bismuthinite (Bi2S3) (Pnma), -2.4% uniaxial strain along [001], other dimensions held | DFT (LDA) | strain energy per atom: 3.535 meV per atom | uniaxial stress (tension positive): -2.015 GPa
MgHgTe2 (I-42d), at 1 GPa | r2SCAN+SOC | computed E<sub>g</sub>: 1.10 eV
AuCuSb<sub>2</sub> (Amm2, No. 38) | DFT-PBEsol | B<sub>0</sub>: 71 GPa
cinnabar (HgS) | r2SCAN+D3(BJ) | computed min. direct gap: 1.774 eV; vs observed: band gap = 2.27 eV (roughly, an optical gap, at an unstated temperature)
ordered Ga<sub>0.2</sub>Al<sub>0.8</sub>P (I-4m2, No. 119) | GFN1-xTB (tight binding) | shear modulus (VRH average): 37.92 GPa | Young's modulus E in the Hill approximation: 95.91 GPa | elastic stiffness coefficient c<sub>11</sub>: 126.0 GPa | elastic stiffness coefficient c<sub>12</sub>: 26.84 GPa | elastic stiffness coefficient c<sub>13</sub>: 50.95 GPa | elastic stiffness coefficient c<sub>33</sub>: 101.3 GPa
AuNa3 (I4/mmm) | DFT-PBEsol | theoretical density: 4.656 g/cm³ | mean distance to the closest neighbouring atom: 3.135 Å | average distance between Na and its 12 nearest neighbours: 3.291 Å
ordered Ba<sub>0.5</sub>Sr<sub>0.5</sub>F (R-3m, No. 166), +3% biaxial strain in (0001), no Poisson relaxation | BLYP | lowest optical-branch frequency at the BZ center (negative for an imaginary mode): 61.54 cm⁻¹
CrAg<sub>8</sub> (I4/mmm, No. 139) | MN15-L | total magnetic moment per atom: 0.54 μB/atom
Zr2CoNi (P21/m), at 8 GPa | DFT (LDA) | electronic DOS in a window of about ±0.2 eV centered on the Fermi energy: 0.784 states/eV per atom
Mg<sub>2</sub>Si<sub>2</sub>PSbAs<sub>2</sub> (C2, No. 5) | RS-DDH | computed E<sub>g</sub>: 1.52 eV
Ti<sub>3</sub>Ni<sub>2</sub>Ga (P4/mmm, No. 123) | DFT-HSE06 | electronic DOS in a window of about ±0.4 eV centered on the Fermi energy: 0.667 states/eV per atom
WNbCN (Pmma, No. 51) | DFT-PBEsol | electronic DOS in a window of about ±0.2 eV centered on the Fermi energy: 0.244 states/eV per atom
BaAu<sub>2</sub>Ga (R-3m, No. 166) | DFT (LDA) | volume per atom: 24.4 A^3/atom
BaMg<sub>2</sub>AgAu (I4mm, No. 107) | DFT-HSE06 | volume per atom: 26.4 A^3/atom
HfZr<sub>2</sub>S<sub>2</sub>Se<sub>4</sub> (P3m1, No. 156), (0001)-plane biaxial strain: -1.5% | rVV10 | strain energy per atom: 4.920 meV per atom | average of the two in-plane principal stresses (tension taken as positive): -2.157 GPa
NiAu<sub>7</sub> (Fm-3m, No. 225) | SevenNet-l3i5 (machine-learned potential) | polycrystalline longitudinal elastic wave velocity v<sub>l</sub>: 3.287 km/s | v<sub>t</sub> (polycrystal): 1.032 km/s | θ<sub>D</sub> from elastic constants: 135.1 K
Ta<sub>3</sub>W<sub>2</sub>Ru (Cmm2, No. 35) | HISS | electronic DOS in a window of about ±0.2 eV centered on the Fermi energy: 0.534 states/eV per atom
ZrCuAuZn (F-43m, No. 216) | DFT-r2SCAN | computed E<sub>g</sub>: 0.00 eV
Ag<sub>2</sub>AlGaS<sub>4</sub> (I-4, No. 82) | AM05 | volume per atom: 21.0 A^3/atom
CsTiO6Br (P312) | DFT-r2SCAN | computed E<sub>g</sub>: 1.59 eV
ordered C<sub>2</sub>Si<sub>0.5</sub>Ge<sub>2.5</sub> (Cm, No. 8) | DFT-HSE06 | electronic DOS in a window of about ±0.2 eV centered on the Fermi energy: 0.066 states/eV per atom
Fe<sub>2</sub>CoZn (P4mm, No. 99) | DFT (LDA) | total magnetic moment per atom: 1.57 μB/atom
Mn2PtPd (P4/mmm) | SevenNet-0 (machine-learned potential) (remark: not the ground state) | lowest optical-branch frequency at the BZ center (negative for an imaginary mode): 57.59 cm⁻¹
Fe<sub>6</sub>IrRh<sub>2</sub>Au<sub>3</sub> (C2/m, No. 12) | DFT-PBEsol | B<sub>0</sub>: 201 GPa